Simulation summary

Within r2SCAN, tetragonal CaTaO3 in I4/mcm is found to have a ρ of 7.198 g cm⁻³, an avg. NN distance r_NN of 2.115 angstrom, a lattice parameter along the a axis of 5.547 angstrom, a lattice parameter c of 8.068 angstrom and a Ca-site bond length averaged over the 12 nearest neighbours of 2.814 angstrom. C3H6NSb in C2/c (at 1 GPa) was studied in BEEF-vdW, where its calculated direct band gap equals 3.585 eV. orthorhombic VCu3 in Pmmn was studied in LDA, where its mean atomic volume equals 11.4 Å3/atom. Experiment gives unstrained CdSnAs2 (I-42d) a band gap of 0.26 eV. chalcopyrite CdSnAs2 in I-42d (-1% uniaxial strain along [100]) was studied in PBEsol, where its calculated band gap equals 0.00 eV.